DFT results

At the GGA-PBE level, ordered PbSi₁.₅Ge₂.₅ [Cm] shows a volume per atom of 25.9 Å³/atom.

According to GGA-PBEsol, Ge₆Se₇S₅ [P1] (remark: doubtful) has a harmonic mean of the directional hole effective masses of 2.601 m₀.

According to r²SCAN, the (112̄0) surface of rubidium palladium carbide Rb₂PdC₂ [P3̄m1] (5.3 Å film) has an E_vac − E_VBM of 1.42 eV.

According to GGA-PBEsol, neutral antisite Sb on the Te sublattice (SbTe) (next to 4 Bi and 2 Sb) in a sheet of BiSbTe₃ (20-atom cell) has a thickness d from the bottommost to the topmost atom of 7.428 Å, an average outward movement of the atoms coordinating the defect site of -0.059 Å and a max. displacement of host atoms of 0.067 Å.

At the AM05 level, InCu2Sb [P-6m2] shows a formation energy per atom of 0.07 eV/atom.

At the PBEsol+U level, Ni2CdO4 [I41/a] shows a maximum atom-resolved spin moment of 1.099 μ_B.

According to PET-MAD-S 1.6 (machine-learned potential), V substituting for Ti in TiTaC [Imma] (1 in 8) (remark: doubtful: it relaxed to a cell whose proportions differ from the given one's by over 8%) has an energy of substitution of 0.58 eV.

According to r²SCAN, a neutral Ca interstitial in 6R-CaGe2 [R-3m] (24-atom cell, Ca-rich) (remark: doubtful) has a formation energy of 2.38 eV.

At the GGA-PBEsol level, cobalt distannide [I4/mcm] shows a volume per atom of 17.7 Å³/atom. As measured, CoSn2 (I4/mcm) has a volume of 18.42 Å³/atom (diffraction).

According to DFT-LDA, Fe₂LuB₂C [Fmmm] has an a-axis length of 4.741 Å, a cell parameter along the b axis of 4.743 Å, a lattice constant c of 10.87 Å, a crystal density of 8.707 g/cc, an average nearest-neighbour interatomic distance of 1.830 Å and an average distance between Fe and its 4 nearest neighbours of 2.083 Å.

At the r²SCAN level, a (112̄0)-oriented B₂PSb surface [P3m1] (8.7 Å film) shows an electron affinity χ of 4.49 eV.

At the DFT-LDA level, a neutral missing Al atom (VAl) (next to 3 C and 2 O) in aluminium monoxycarbide [P6̄m2] (32-atom cell, from the pure elements) (remark: doubtful: it includes the strain energy of another functional's geometry) shows a formation energy of 6.15 eV.